Computed values

At the DFT-PBE level, a (110) slab of cubic GaPtFeMn (F-43m) (film thickness 4.2 Å) shows a net magnetic moment μ of 1.7 μ_B/atom.
At the DFT (LDA) level, monoclinic IrTiBr6 (C2/c) shows a net magnetic moment μ of 0.1 μ_B/atom.
According to RPBE, a (311) slab of fcc cobalt (film thickness 13.8 Å) has a net magnetic moment μ of 1.7 μ_B/atom.
In experiments on Fe0.5Pd0.5 (alloy, Fm-3m), the saturation moment per atom is 1.586 μB. At the DFT-PBE level, L10 iron palladium (P4/mmm) shows a net magnetic moment μ of 1.6 μ_B/atom.
At the LAK level, a (100) slab of perovskite calcium manganate (Pnma) (film thickness 7.9 Å) (remark: not the ground state) shows a net magnetic moment μ of 0.6 μ_B/atom.
According to DFT-PBEsol, the (111) surface of L12 Fe3Pt (Pm-3m) (8.5 Å film) (remark: doubtful) has a net magnetic moment μ of 2.2 μ_B/atom.
At the DFT-PBEsol level, a (110) thin film of GaMn (roughly 9 Å in thickness, a {100} face of the cubic parent, outermost gallium substituted with tin) shows a net magnetic moment μ of 1.2 μ_B/atom.
At the DFT (LDA) level, a (101) film of SrFe2As2 (about 8 Å thick, with Bi for the outermost As) shows a net magnetic moment μ of 0.7 μ_B/atom.
At the DFT-PBE level, a (111) thin film of PdNi3 (approximately 8 Å thick, with Co on the outermost Ni sites) (remark: doubtful) shows a net magnetic moment μ of 1.0 μ_B/atom.
According to DFT-PBE, a (100) film of LiFeAs (about 8 Å thick) has a net magnetic moment μ of 0.5 μ_B/atom.
According to DFT (r2SCAN), a (0001) slab of hexagonal vanadium disilicide (film thickness 8.4 Å) has a net magnetic moment μ of 0.3 μ_B/atom.
According to DFT (LDA), monoclinic VNbTiHfO8 (Pm) has a net magnetic moment μ of 0.2 μ_B/atom.
At the DFT (LDA) level, a sheet of H2NiO2 (P-3m1) (3 layers) shows a net magnetic moment μ of 0.4 μ_B/atom.
At the DFT-PBE level, a (010) slab of monoclinic SnCuNiCo (P2_1/m) (film thickness 6.4 Å) shows a net magnetic moment μ of 0.4 μ_B/atom.
At the HSEsol level, a free-standing 2D crystal of ordered CrBr0.5Cl2.5 shows a net magnetic moment μ of 0.8 μ_B/atom.
At the DFT-PBEsol level, a (0001) slab of rhombohedral Fe6LiGe4 (R-3m) (film thickness 12.8 Å) (remark: doubtful) shows a net magnetic moment μ of 1.0 μ_B/atom.
According to DFT (r2SCAN), the (110) surface of MnNiAs (F-43m) (8.0 Å film) has a net magnetic moment μ of 1.3 μ_B/atom.
According to DFT-PBE, rhombohedral FeGa3O6 (R3) has a net magnetic moment μ of 0.5 μ_B/atom.
At the BLYP level, rhombohedral Co2Fe3 (R-3m) shows a net magnetic moment μ of 2.3 μ_B/atom.
At the DFT-PBEsol level, trigonal NiPtFe (P3m1) shows a net magnetic moment μ of 1.2 μ_B/atom.
According to DFT-PBEsol, a (0001) slab of corundum vanadium(III) oxide (film thickness 9.5 Å) has a net magnetic moment μ of 0.5 μ_B/atom.
According to DFT-PBEsol, a (100) thin film of FeMnB2 (thickness: approx. 7 Å, indexing: ordered cell, substitution: Ru for outermost Fe) has a net magnetic moment μ of 0.8 μ_B/atom.
At the DFT-PBE level, a (110) slab of orthorhombic NiPtFe2 (Pmmm) (film thickness 8.6 Å) shows a net magnetic moment μ of 1.7 μ_B/atom.
At the DFT-PBEsol level, the (10-10) surface of NiFe (R-3m) (3.6 Å film) shows a net magnetic moment μ of 1.8 μ_B/atom.